Computed values

TaVN<sub>2</sub> (space group Imm2)
functional: SevenNet-0 (machine-learned potential)
V/N: 10.2 Å³/atom

SnB<sub>3</sub> (space group R-3m)
functional: LDA
V/N: 11.5 Å³/atom

hexagonal LiO (space group P6<sub>3</sub>/mmc), +1.5% biaxial strain in the (11-20) plane
functional: PBEsol
V/N: 8.2 Å³/atom
observed: unstrained LiO (P63/mmc): volume = 8.47 Å³/atom (diffraction)

SnSi<sub>3</sub> (space group P3m1)
functional: RPBE
V/N: 24.5 Å³/atom

CaMgO<sub>2</sub> (space group P4/mmm)
functional: PBEsol
V/N: 11.8 Å³/atom

β-SiC, +4.5% biaxial strain in the (110) plane
functional: PBEsol
V/N: 11.2 Å³/atom
observed: unstrained SiC (F-43m): volume = 10.35 Å³/atom (diffraction)

wurtzite ZnTe (space group P63mc)
functional: PBEsol
V/N: 28.0 Å³/atom
observed: volume = 27.59 Å³/atom (diffraction)

TiTaC (space group R3m)
functional: PBEsol
V/N: 13.2 Å³/atom

naquite (FeSi), at 1.5 GPa
functional: PET-OMAD-S (machine-learned potential)
V/N: 10.6 Å³/atom

β-cristobalite SiO<sub>2</sub> (space group I-42d)
functional: PBEsol
V/N: 15.3 Å³/atom
observed: SiO2 (P3221): volume = 12.54 Å³/atom (diffraction)

fluorite CdF<sub>2</sub> (space group Fm-3m), at 6 GPa
functional: PBEsol
V/N: 12.5 Å³/atom
observed: CdF2 (Fm-3m) at ambient pressure: volume = 13.03 Å³/atom (diffraction)

B2 MgAg (space group Pm-3m)
functional: LDA
V/N: 17.0 Å³/atom
observed: volume = 16.85 Å³/atom (diffraction)

InGaP<sub>2</sub> (space group P3m1)
functional: PBE
V/N: 23.7 Å³/atom

SrZn<sub>5</sub> (space group P6/mmm)
functional: r2SCAN
V/N: 18.2 Å³/atom
observed: SrZn5 (Pnma): volume = 19.59 Å³/atom (diffraction)

rutile GeO<sub>2</sub> (space group P4<sub>2</sub>/mnm)
functional: PBE
V/N: 9.8 Å³/atom
observed: volume = 9.20 Å³/atom (diffraction)

Al2PSb (space group P3m1), -1.5% biaxial strain in the (0001) plane
functional: PBE+D3(BJ)
V/N: 23.8 Å³/atom

ZnInGaSe<sub>4</sub> (space group I-4)
functional: PET-OMAD-S (machine-learned potential)
V/N: 24.8 Å³/atom

Hf<sub>3</sub>WAl<sub>2</sub>C<sub>2</sub> (space group P3m1)
functional: PET-MAD-S 1.6 (machine-learned potential)
V/N: 15.4 Å³/atom

TaMo<sub>2</sub>CN<sub>2</sub> (space group P-6m2)
functional: r2SCAN
V/N: 10.4 Å³/atom

perovskite KMgF<sub>3</sub> (space group Pm-3m), +2.4% biaxial strain in the (001) plane
functional: PET-OMAD-S (machine-learned potential)
V/N: 13.2 Å³/atom
observed: unstrained KMgF3 (Pm-3m): volume = 12.70 Å³/atom (diffraction)

alpha-Cr
functional: AM05
remark: doubtful
V/N: 11.0 Å³/atom
observed: volume = 11.99 Å³/atom (diffraction)

Ca<sub>4</sub>Te<sub>3</sub>S (space group Pm-3m)
functional: PET-OMAD-S (machine-learned potential)
V/N: 29.1 Å³/atom

NbTaRuC (space group P-6m2)
functional: r2SCAN
V/N: 13.8 Å³/atom

niccolite (NiAs)
functional: LDA
V/N: 13.6 Å³/atom
observed: volume = 14.07 Å³/atom (diffraction)

hcp Sc, at 4.5 GPa
functional: SevenNet-0 (machine-learned potential)
V/N: 22.8 Å³/atom
observed: Sc (P63/mmc) at ambient pressure: volume = 25.00 Å³/atom (diffraction)

rock salt CaO (space group Fm-3m), at 10 GPa
functional: PBE+D3
V/N: 12.9 Å³/atom
observed: CaO (Fm-3m) at ambient pressure: volume = 13.92 Å³/atom (300 K, diffraction)

rock-salt KBr (space group Fm-3m)
functional: LAK
V/N: 35.2 Å³/atom
observed: volume = 35.94 Å³/atom (diffraction)

rock salt RbI
functional: rSCAN
V/N: 50.7 Å³/atom
observed: volume = 49.47 Å³/atom (diffraction)

diamond-cubic Ge (space group Fd-3m)
functional: MACE-MPA-0 (machine-learned potential)
V/N: 23.4 Å³/atom
observed: volume = 22.64 Å³/atom (298 K, diffraction)

rhombohedral Al4C3 (space group R-3m), +2.25% uniaxial strain along [0001]
functional: PBEsol
V/N: 11.7 Å³/atom
observed: unstrained Al4C3 (R-3m): volume = 11.42 Å³/atom (diffraction)

KYS<sub>2</sub> (space group R-3m)
functional: r2SCAN
V/N: 25.9 Å³/atom
observed: volume = 25.54 Å³/atom (293 K, diffraction)

TiNbMoAl5 (space group P4/mmm)
functional: PBEsol
V/N: 15.6 Å³/atom